Calculated properties

Se8 V1 W3 in Pmm2, orthorhombic, -0.5% (010) biaxial strain / GFN1-xTB (tight binding) / N(E) within ~0.4 eV of EF 0.421 states/eV per atom / E(ε) − E(0) 0.439 meV atom⁻¹ / average in-plane stress (σxx + σyy)/2 (tensile > 0) -0.804 GPa
BaTi2O5 in Pnma, +1.6% uniaxial strain along [010], other dimensions held / B1WC / calculated band gap Eg 4.3 eV; vs experimental value: BaTi2O5 (C2): optical gap = 3.4 eV (roughly, at an unstated temperature, from the optical absorption edge, on a single crystal)
Fe1 Hf1 Mn1 Rh1 in P4_222, tetragonal / r²SCAN (remark: doubtful: it includes the strain energy of another functional's geometry) / energy relative to the F-43m ordering 34.61 meV atom⁻¹
Ag2 Al1 Ca3 in P4/mmm, tetragonal / rMS-RPBEl / heat of formation -0.2 eV atom⁻¹
Au5 Nb1 V4 in P4/mmm, tetragonal / r²SCAN / V/N 16 Å³/atom
Na1 O5 P1 Zr1 in C2/c, monoclinic / r²SCAN / minimum distance from P to its nearest neighbors 1.538 Å / longest P–neighbour distance in the first coordination sphere 1.542 Å
NiCuAl in Imma / HSE / calculated band gap Eg 0.0 eV
Al3 Mo1 Ru4 in P4/mmm, tetragonal / HSE (remark: without LO-TO splitting) / highest-frequency Γ mode without LO–TO splitting 389 cm⁻¹
Bi1 Th1 in P6_3/mmc, hexagonal / PET-MAD-S 1.6 (machine-learned potential) / VRH shear modulus G 26.31 GPa / VRH Young's modulus 67.50 GPa / energy relative to the CsCl-type phase 8.91 meV atom⁻¹ / ν_VRH 0.283 / polycrystalline longitudinal elastic wave velocity vl 2.898 km/s / transverse elastic wave velocity in the polycrystal 1.595 km/s
C7H7NO3Se in P-1, triclinic / rVV10 / lowest Γ-point phonon frequency excluding acoustic modes (imaginary reported as negative) 49.98 cm⁻¹
NbOF2 in P4/mmm / RPA@r²SCAN / heat of formation -2.8 eV atom⁻¹
Co1 In4 Ni2 in R-3m, rhombohedral / MACE-MPA-0 (machine-learned potential) / heat of formation 0.1 eV atom⁻¹
Ge1 S1 Sb1 in C2/m, monoclinic / r²SCAN / N(E) within ~0.2 eV of EF 0.165 states/eV per atom
Al2 Au1 I1 S3 in Cm, monoclinic / HSE / average of the 4 shortest interatomic distances from the Au site 2.615 Å
Fe1 Ir4 in C2/m, monoclinic, -3% (001) biaxial strain / LDA / total magnetic moment per atom 0.0 μB/atom
Li2AgAsSeS3 in Cm, +2.4% biaxial strain in the (100) plane / HSE / calculated band gap Eg 2.5 eV
Al1 Ga1 La4 Os4 in C2, monoclinic / PET-OMat-S (machine-learned potential) / VRH shear modulus G 26.62 GPa / VRH Young's modulus 72.74 GPa / ν_VRH 0.366 / polycrystalline longitudinal elastic wave velocity vl 3.507 km/s / transverse elastic wave velocity in the polycrystal 1.611 km/s / Debye temperature ΘD from the average sound velocity 190.3 K
Ca1 O6 Sr1 Ti2 in I-42m, tetragonal, at 4 GPa / DD-r²SCANH / calculated minimum direct energy gap 3.996 eV
Br1 Cl2 Cs3 in P-6m2, hexagonal, uniaxially strained by -0.8% along [0001] / GW (G0W0@PBE) / calculated band gap Eg 6.9 eV
Al3 As1 Ga2 Sb4 in Cm, monoclinic, +2% axial strain along [010] at fixed cross-section / HLE17 / calculated band gap Eg 0.6 eV
Hf3C2N in P-3m1 / PBEsol+D3(BJ)-ATM / V/N 12 Å³/atom
Ag1 As2 Cs4 Cu1 in C2/m, monoclinic / GGA-PBEsol / heat of formation -0.3 eV atom⁻¹
zirconium monogermanide in P6_3/mmc, hexagonal, starting model isostructural with NiAs / SOGGA / heat of formation -0.6 eV atom⁻¹
Ca4ZnSe5 in R-3m / r²SCAN / V/N 25 Å³/atom